Compound, Space group, System, Functional, Volume [Å³/atom], experiment
As2LaLi3, P-3m1, -, GGA-PBEsol, 18.7, -
HfSiTa, Fmmm, -, HISS, 17.0, -
AlBiInSb, Pmm2, -2.4% biaxial strain parallel to (010), GGA-PBEsol, 32.3, -
ordered Zn2AsI0.5Br0.5, I-4, -, r2SCAN+D3(BJ), 25.6, -
Ti3MoWAl, I4/mmm, -, r²SCAN, 16.0, -
O2S4SrTa2, C2, -, MACE-MPA-0 (machine-learned potential), 20.5, -
AuRbS2Zn, Cmme, -, vdW-DF-C09, 23.6, -
ordered Sn0.2Si0.8C, Imm2, -, GGA-PBEsol, 11.3, -
rock-salt BaTe, -, -1.5% biaxial strain parallel to (110), GGA-PBEsol, 41.2, unstrained BaTe (Fm-3m): volume = 42.62 Å³/atom (diffraction)
TaW3, P4/nmm, -, GGA-PBEsol, 16.1, -
AcAlLi2SSeTe2, Cm, -, GGA-PBEsol, 24.5, -
Ag3Si2Sr, P6/mmm, -, revTPSS, 19.6, -
PtSSe5Sn2, P3m1, -, vdW-DF3-opt2, 23.6, -
ordered Mg0.75Cd0.25Te, P-43m, 1 GPa, GGA-PBEsol, 32.8, -
PtTe2, Fd-3m, -, MS-B86bl, 29.9, PtTe2 (P-3m1): volume = 24.43 Å³/atom (diffraction)
HNa, P6_3/mmc, -, optB88-vdW, 13.5, HNa (Fm-3m): volume = 14.53 Å³/atom (diffraction)
Cd2O3Sr, Cmmm, -, HSE12s, 16.1, -
RbAlSi, P63/mmc, -, vdW-DF, 31.9, -
Al4Ga3P7, I-4m2, -, HSE, 20.5, -
SrCa3Ag6Ga2, R3m, -, HSE, 22.7, -
Mg4NbO4S, I4/m, -, r²SCAN, 11.3, -
MoNiSi2, Cm, -, r²SCAN, 12.7, -
Cd3PbSeTe3, R3m, -, DFT-LDA, 34.2, -
ordered SnZnS1.5Se0.5, P3m1, -, HSE, 27.7, -
ordered In1.5Ga0.5SSe2, Cm, -, r²SCAN, 32.3, -
Al3AsSb2, I-4m2, -, GGA-PBEsol, 26.9, -
Al3As2N, I-4m2, +3% biaxial strain parallel to (001), GGA-PBEsol, 18.0, -
Hg5S2SeTe2, C2/m, -, PET-OMat-S (machine-learned potential), 25.7, -
Lu6O12Ta, R-3, -, GGA-PBEsol, 12.6, -
Ag2HgSeSiTe3, Cm, -, GGA-PBEsol, 29.0, -
RhTeY, F-43m, -, GGA-PBEsol, 22.4, -
BiNbTi2, P4/mmm, -, HSE12s, 18.6, -